crystal  space group  case  functional  remark  result  experimental value
ordered Sn0.125Si0.875  Cm  uniaxially strained by +1.5% along [100]  GFN1-xTB (tight binding)  -  E_strain 1.648 meV/atom; uniaxial stress (+ tensile, − compressive) 1.535 GPa  -
CO2  P6_422  -  HSE06@PBE  -  calculated electronic band gap 8.6 eV  -
cubic perovskite PbGeO3  -  uniaxially strained by +1% along [001]  PBEsol+D3  -  E_strain 0.738 meV/atom; uniaxial stress (+ tensile, − compressive) 2.241 GPa  -
ordered In0.5Ga0.5P0.5As0.5  P3m1  -0.8% isotropic strain within the (0001) plane  MACE-MPA-0 (machine-learned potential)  without LO-TO splitting  highest Γ-point phonon frequency 301 cm-1  -
akimotoite (MgSiO3)  R-3  -  PET-OMat-S (machine-learned potential)  -  average volume per atom 9 Å³ per atom  volume = 8.75 Å³/atom (diffraction)
Ni4GeSi  P-6m2  -  r2SCAN meta-GGA  -  E_f -0.4 eV atom⁻¹  -
marcasite-type RuAs2  Pnnm  -  DFT (PBE)  -  arithmetic mean of the Voigt and Reuss shear moduli 106.3 GPa; modulus of elasticity (Hill average) 258.1 GPa; Poisson's ratio (Voigt–Reuss–Hill average) 0.214; vL (polycrystal) 6.007 km s⁻¹; vt (polycrystal) 3.625 km s⁻¹  -
BiRbO2  R-3m  -  DFT (PBEsol)  -  calculated electronic band gap 0.8 eV  -
ZnMg2O3  P-3m1  -  AM05+U  -  static k value 13  -
WC-type VC  -  -2% isotropic strain within the (0001) plane  DFT-LDA  -  DOS within ~0.2 eV of EF 1.060 states/eV per atom; mean Fermi speed 2.649 10⁵ m/s; largest on-site spin moment 0.001 μB; E_strain 13.49 meV/atom; avg. in-plane stress (+ = tension) -12.97 GPa  -
ordered Ga0.25Al0.75P0.75As0.25  R3m  uniaxially strained by +3% along [0001]  DFT (PBEsol)  -  average volume per atom 21 Å³ per atom  -
Al3GaSc2N6  Cm  uniaxially strained by -1% along [100]  DFT (PBEsol)  -  average electron effective mass 0.43 mₑ  -
PtRuGeSi  P2_1  -1.5% isotropic strain within the (010) plane  DFT (PBE)  -  average volume per atom 14 Å³ per atom  -
ordered Hg0.5Zn0.5Te  P-4m2  -  Stillinger-Weber (force field)  -  compression modulus 47 GPa  -
Nb3C2  P6_3/mmc  -  DFT (PBEsol)  -  average volume per atom 13 Å³ per atom  -
ordered WS1.5Te0.5  Pmc2_1  uniaxially strained by -2.4% along [100]  DFT (PBE)  doubtful  average electron effective mass 0.48 mₑ  -